Within GGA-PBE, hexagonal NbMoCo6 (P-6m2) is found to have a volume of 11.7 Å³ per atom.

Within CHGNet 0.3.0 (machine-learned potential), orthorhombic RuVO4 (Cmmm) (remark: doubtful: it relaxed to a cell whose proportions differ from the given one's by over 8%) is found to have a volume of 10.7 Å³ per atom.

Within GGA-PBE, HfW3Si3Ge (Pm) is found to have a volume of 15.3 Å³ per atom.

tetragonal FeCoNi (I4mm) (+1% (100) biaxial strain) was studied in SevenNet-0 (machine-learned potential), where its volume equals 11.1 Å³ per atom.

trigonal HfZrSnO6 (P3m1) (at 5 GPa) was studied in GGA-PBE, where its volume equals 10.9 Å³ per atom.

Within PET-OMat-S (machine-learned potential), Ba2FeNbO6 (P4/mmm) (+3% biaxial strain in the (001) plane) (remark: not the ground state) is found to have a volume of 14.5 Å³ per atom.

Li2TaSbO6 (P4/m) was studied in BLYP+U, where its volume equals 11.8 Å³ per atom.

trigonal TaWMo2Se8 (P3m1) (-2% (0001) biaxial strain) was studied in GFN1-xTB (tight binding), where its volume equals 18.7 Å³ per atom.

orthorhombic GdCr10Ga3C (Fmm2) was studied in PBE+U, where its volume equals 13.7 Å³ per atom.

tetragonal NbO2 (I41/a) (+0.75% (001) biaxial strain) was studied in MACE-MPA-0 (machine-learned potential), where its volume equals 12.3 Å³ per atom.

MoNbN (P3m1) was studied in GGA-PBE, where its volume equals 13.1 Å³ per atom.

Within GGA-PBEsol, monoclinic Y6ScAlN8 (P2/m) ([100] axis strained uniaxially by +1.5%) is found to have a volume of 13.3 Å³ per atom.

Within GGA-PBE, rhombohedral W2Ru3 (R-3m) is found to have a volume of 14.9 Å³ per atom.

monoclinic MgBi2SnO6 (Cm) was studied in GGA-PBE, where its volume equals 14.5 Å³ per atom.

ZrGeO4 (I-4m2) (+3% biaxial strain in the (110) plane) was studied in PBEsol+D3(BJ)-ATM, where its volume equals 12.6 Å³ per atom. In experiments on unstrained ZrGeO4 (I41/a), the volume is 10.41 Å³/atom (diffraction).

Within PBEsol+D3(BJ), rhombohedral KIO3 (R3m) (starting from the R3m structure) is found to have a volume of 16.2 Å³ per atom. In experiments on KIO3 (P1), the volume is 17.76 Å³/atom (diffraction).